ordered Cs0.5Rb0.5NbO3 (Amm2, No. 38) was studied in r2SCAN+rVV10, where its total magnetic moment per atom equals 0.00 Bohr magnetons per atom.

Within r²SCAN, YPdAgGe2 (I-4m2, No. 119) is found to have a total magnetic moment per atom of 0.00 Bohr magnetons per atom.

Within r2SCAN+U, LiMoO2 (Pmmn, No. 59) is found to have an average volume per atom of 10.2 A^3/atom.

Cs2V5O13 (I4mm) was studied in HSE, where its calculated bandgap equals 2.45 eV.

Within r2SCANh, CoF3 (C2/c) is found to have a total magnetic moment per atom of 0.00 Bohr magnetons per atom.

Experimentally, KCuHfSe3 (P21/m) has a band gap of 1.3 eV (powder, diffuse reflectance). Within HSE, KCuHfSe3 (P2_1/m, No. 11) is found to have a calculated minimum vertical gap between the valence and conduction bands of 1.11 eV.

Within HSE, CdSbS2Br (C2/m, No. 12) is found to have a calculated bandgap of 2.33 eV.

Within r2SCAN+U ΔSCF, scaled to measurement, SrP2N4 (Ama2) is found to have an estimated E_abs (Eu²⁺, lowest 4f→5d) of 3.09 eV.